crystal  symmetry  case  functional  remark  result  observed
Zr₂Pt₂GaBi  I4̄2d  -  HSEsol+SOC  -  calculated VBM–CBM gap 1.11 eV  -
RbTiSe₂(001)  C2/c  8.3-Å-thick slab  GAM  doubtful: it includes the strain energy of another functional's geometry  surface energy γ 0.48 J/m2  -
KHO  P2₁/c  -  GW (G0W0@r2SCAN)  -  calculated smallest direct gap 6.607 eV  -
Li2MnBr4  Cmmm  Pt substituting for Li, 1 in 8  r2SCAN  -  lattice parameter a 7.946 angstrom; b 10.98 angstrom; c 3.909 angstrom; average distance from the impurity site to the 6 nearest atoms 2.833 angstrom; per-atom volume change ΔV/V_0 2.258 %  -
Pt2PdSi4  R-3m  Au substituting for Pt, 1 in 8  r2SCAN+SOC  -  near-Fermi-level density of states (DOS, window half-width ≈ 0.4 eV) 0.286 states/eV per atom  -
SrAgTeF(100)  P4/nmm  8.6-Å-thick slab  HSE06  -  calculated VBM–CBM gap 1.50 eV  -
MgHg₂Zn₂Se₅(100)  I4̄m2  4.2-Å-thick slab  PBEsol+D3(BJ)  -  ionization potential (IP) 5.61 eV  -
Ti2ZnAl  P4/mmm  (110) surface, 7.9 Å film  MS1  -  near-Fermi-level density of states (DOS, window half-width ≈ 0.2 eV) 1.123 states/eV per atom  -
TaW₇As₈  Cm  -  r2SCAN  -  near-Fermi-level density of states (DOS, window half-width ≈ 0.4 eV) 0.441 states/eV per atom; formation energy referenced to the Pnma phases of WAs and TaAs -4.459 meV/atom  -
Ca₂MnBr₆  -  sheet  PBEsol+U  -  largest atomic spin magnetic moment 4.624 Bohr magnetons  -
Ca₄PBr₅  C2/m  Ge_P center, 1 of 4 replaced  HSE06  -  calculated widest DOS gap near the Fermi level E_F 1.214 eV; calculated electronic gap between occupied and empty levels 1.214 eV; total magnetic moment per cell 1 Bohr magnetons; largest atomic spin magnetic moment 0.422 Bohr magnetons  -
ScMo₂AlIn₃  Fmm2  -  MACE-MPA-0 (machine-learned potential)  -  speed of sound (shear waves, polycrystal) 2.537 km s⁻¹; Debye temperature derived from elastic moduli 315.4 K  -
Hf₂ZrN(100)  Cmmm  4.8-Å-thick slab  r2SCAN+SOC  -  surface energy γ 1.88 J/m2  -
Sr₂TiTaO₆  Fm3̄m  neutral Sr_Ti center, 40-site supercell  r2SCAN+SOC  -  near-Fermi-level density of states (DOS, window half-width ≈ 0.4 eV) 0.119 states/eV per atom  -
RaAs₂O₆(112̄0)  P3̄1m  9.9-Å-thick slab  r2SCAN+D3(BJ)-ATM  -  conduction band minimum below the vacuum level 3.50 eV  -
In₂Al₅As₄Sb₃  Cm  neutral As_Al center (site 4 of 5), 42-atom simulation cell, with respect to the elemental phases  PBEsol  -  ΔE_f 1.74 eV  -
Mn9SiGe2  P-3m1  -  LDA  doubtful: it includes the strain energy of another functional's geometry  formation energy referenced to the Pm3̄m phases of Mn₃Ge and Mn₃Si 44.58 meV/atom  -
ZrCuGa  Pnma  Li_Cu center, 1 of 8 replaced  r2SCAN  -  near-Fermi-level density of states (DOS, window half-width ≈ 0.4 eV) 0.630 states/eV per atom  -
LaVO4  P21/c  Cd substituting for V, 1 in 4  PBEsol  doubtful  calculated widest DOS gap near the Fermi level E_F 2.095 eV  LaVO4 (P21/c): optical gap 3.4 eV (roughly, from a Tauc plot that assumes an indirect gap, at room temperature, by diffuse reflectance, on a polycrystal)
Mg₂IrAl₃  P6₃/mmc  -  HSE06  doubtful: it includes the strain energy of another functional's geometry  formation energy -0.51 eV atom⁻¹  -
Ra₂PbTeO₆  Fm3̄m  -  HSE06  -  electron effective mass m* 0.36 mₑ  -
BaAg2Sn2  I4/mmm  (100) surface, 4.8 Å film  HSE06  doubtful: it includes the strain energy of another functional's geometry  surface energy γ 0.70 J/m2  -
NiAgZn₄  -  (100) film, t_film ≈ 13 Å, surface ∥ parent {001}_tet, Cu replacing the outermost Zn  PBEsol  -  WF 4.63 eV  -
ScIn₃Ga₂N₆  P3m1  neutral Va_N center (site 3 of 6), 36-site supercell  r2SCAN  -  mean radial shift ⟨Δr⟩ of the defect's first neighbours (negative if inward) -0.117 angstrom; largest atomic shift in the host crystal 0.136 angstrom  -